Simulation summary

## AgSbO(SeO3)2 in No. 63
r2SCAN+rVV10 results
field gradient Vzz (Ag): 11.7 ×10²¹ V/m²
field gradient's asymmetry (Ag): 0.06
field gradient Vzz (Sb): -11.9 ×10²¹ V/m²
field gradient's asymmetry (Sb): 0.13
quadrupole coupling size (Sb): 156 MHz
highest NQR line (Sb): 46.6 MHz

## V2O3 (vanadium trioxide) in No. 14
r2SCAN+U shifted to the HSE06 gap results
refractive index at 589 nm (at 30° from c): 2.52
refractive index at 589 nm (along b): 2.64
refractive index at 589 nm (at 12° from a): 2.96

## KOsBr6 in No. 166
r2SCAN+rVV10 results
field gradient Vzz (K): -0.77 ×10²¹ V/m²
field gradient's asymmetry (K): 0.00
quadrupole coupling size (K): 1.13 MHz
highest NQR line (K): 0.565 MHz
field gradient Vzz (Br): 40.6 ×10²¹ V/m²
field gradient's asymmetry (Br): 0.08

## Mg4In7Bi in No. 12
DFT-r2SCAN results
plasma frequency: 6.18 eV
rms Fermi velocity: 10.1 ×10⁵ m/s
resistivity times mean free path: 13.5 ×10⁻¹⁶ Ω m²
lowest plasma frequency: 5.34 eV
highest plasma frequency: 6.68 eV
resistivity times mean free path along best axis: 11.8 ×10⁻¹⁶ Ω m²

## Sr8PdAu2 in No. 12
DFT-r2SCAN results
calculated band gap with spin-orbit coupling: 0.00 eV

## Sr2Mg16Zn in No. 160
DFT-r2SCAN results
resistivity times mean free path along worst axis: 21.8 ×10⁻¹⁶ Ω m²

## RbKTeSe4 in No. 8
r2SCAN+rVV10 results
electrons per atom (filled shells, Te 5p): 3.8
band centre from the valence band top (filled shells, Te 5p): -2.82 eV
electrons per atom (filled shells, Se 4p): 4.5
band centre from the valence band top (filled shells, Se 4p): -2.59 eV

## CaPtZn2Si in Imm2
DFT-r2SCAN results
reflectance (450 nm): 49 %
reflectance (550 nm): 60 %
reflectance (633 nm): 67 %
reflectance (650 nm): 67 %

## Sr3H5At in Cmcm
DFT-r2SCAN results
hole mass (along a): 0.63 m_e
hole mass (along c): 0.79 m_e
hole mass (along b): 4.8 m_e

## Ti2Ni2InBi in No. 122
DFT-r2SCAN results
electrons per atom (filled shells, In 5p): 2.7
band centre from the valence band top (filled shells, In 5p): -2.14 eV
electrons per atom (filled shells, Bi 6s): 1.7
band centre from the valence band top (filled shells, Bi 6s): -11.74 eV
electrons per atom (filled shells, Bi 6p): 3.8
band centre from the valence band top (filled shells, Bi 6p): -3.48 eV

## ZrCrRuAl in F-43m
DFT-r2SCAN results
electrons per atom (filled shells, Al 3p): 2.4
band centre from the valence band top (filled shells, Al 3p): -2.91 eV

## CaAgAuZn2 in No. 44
DFT-r2SCAN results
resistivity times mean free path along worst axis: 13.3 ×10⁻¹⁶ Ω m²

## Y6SnTe2Se3 in No. 12
r2SCAN+rVV10 results
states at the Fermi level per eV per atom of its element (Y 4d): 0.64
states at the Fermi level per eV per atom of its element (Sn 5s): 0.004
states at the Fermi level per eV per atom of its element (Sn 5p): 0.16
states at the Fermi level per eV per atom of its element (Te 5s): 0.005
states at the Fermi level per eV per atom of its element (Te 5p): 0.077
states at the Fermi level per eV per atom of its element (Se 4p): 0.051

## Sr4TlSb3O in I4/mcm
r2SCAN+rVV10 results
electrons per atom (filled shells, Tl 6s): 1.8
band centre from the Fermi level (filled shells, Tl 6s): -6.15 eV
electrons per atom (filled shells, Tl 6p): 1.7
band centre from the Fermi level (filled shells, Tl 6p): -3.58 eV
electrons per atom (filled shells, Sb 5s): 1.7
band centre from the Fermi level (filled shells, Sb 5s): -9.56 eV

## La6SbAs3Se2 in No. 12
r2SCAN+rVV10 results
unscreened plasma energy of free electrons: 3.51 eV
lowest plasmon: 1.16 eV
width of clear window above plasmon: 0.41 eV
sunlight absorbed by an opaque piece: 65 %
daylight through a 10 nm film: 51 %
width of hyperbolic range: 0.00 eV

## La3Pd2Ge7 in No. 10
DFT-r2SCAN results
absorption of a small sphere in water (400 to 700 nm): 15 μm²/μm³
absorption of a small sphere in water (700 to 1350 nm): 4.3 μm²/μm³

## Pd2Pt3Ag in P-3m1
DFT-r2SCAN results
shear modulus: 61.4 GPa
Young's modulus: 168 GPa
Poisson ratio: 0.37
density: 16.3 g/cm³
hydrostatic bulk modulus: 208 GPa
universal anisotropy index: 1.0

## CaAl2Si6O16 in No. 1
DFT-r2SCAN results
elastic constant (C44): 26.3 GPa
elastic constant (C55): 33.2 GPa
elastic constant (C66): 29.7 GPa
elastic constant (C14): -6.5 GPa
elastic constant (C15): -1.5 GPa
elastic constant (C16): -9.5 GPa

## MgV2O6 in Amm2
DFT-r2SCAN results
electron mass (along b): 1.7 m_e
electron mass (along a): 1.7 m_e
electron mass (along c): 19 m_e

## Sr2AgGa in No. 38
DFT-r2SCAN results
remark: metallic, and in good metals electrons carry most of the heat
electronic thermal conductivity by Wiedemann Franz at 300 K: 17 W/(m K)
bulk over shear modulus: 2.54
longitudinal sound speed: 3.14 km/s
transverse sound speed: 1.60 km/s
mean sound speed: 1.79 km/s
Debye temperature: 169 K
minimum lattice thermal conductivity: 0.35 W/(m K)

## Sc2Ni6Ga in C2/m
DFT-r2SCAN results
width of hyperbolic range: 0.00 eV
mean interband ε2 from 800 to 2500 nm: 51

## Sc3Zn2 in No. 123
DFT-r2SCAN results
reflectance (450 nm): 46 %
reflectance (550 nm): 47 %
reflectance (633 nm): 49 %
reflectance (650 nm): 49 %

## hexagonal nickel monosulfide
DFT-r2SCAN results
bulk over shear modulus: 2.21
longitudinal sound speed: 5.81 km/s
transverse sound speed: 3.09 km/s
mean sound speed: 3.45 km/s
Debye temperature: 426 K
minimum lattice thermal conductivity: 1.1 W/(m K)
experimental value: Debye temperature 373 K (calorimetric, low-temperature heat capacity)

## RaOsO3 in No. 194
DFT-r2SCAN results
states at the Fermi level: 0.24 per eV per atom

## Au2PdIn in No. 216
DFT-r2SCAN results
permittivity at 633 nm (ε1): -7.3
permittivity at 633 nm (ε2): 2.7

## Mg2Ag8Zn in No. 44
DFT-r2SCAN results
resistivity times mean free path along worst axis: 11.4 ×10⁻¹⁶ Ω m²

## Y2Si4CN6 in No. 14
DFT-r2SCAN results
bulk over shear modulus: 1.64
longitudinal sound speed: 8.77 km/s
transverse sound speed: 5.09 km/s
mean sound speed: 5.65 km/s
Debye temperature: 741 K
minimum lattice thermal conductivity: 2.0 W/(m K)

## Ca3Y3Pd4 in No. 38
DFT-r2SCAN results
resistivity times mean free path along worst axis: 29.5 ×10⁻¹⁶ Ω m²

## CsTmS2 in No. 166
r2SCAN+rVV10 results
nearest neighbours (Tm–S): 2.72 Å
nearest neighbours (Cs–S): 3.44 Å

## RbHgF4 in No. 15
r2SCAN shifted to the HSE06 gap results
refractive index at 589 nm (perpendicular to the ab plane): 1.48
refractive index at 589 nm (along a): 2.06
refractive index at 589 nm (along b): 2.18

## Ag4BiF7 in No. 12
r2SCAN+rVV10 results
nearest neighbours (Bi–F): 2.19 Å
nearest neighbours (Ag–F): 2.27 Å

## Ti2MnAu in No. 123
DFT-r2SCAN results
permittivity at 633 nm (ε1): -2.7
permittivity at 633 nm (ε2): 15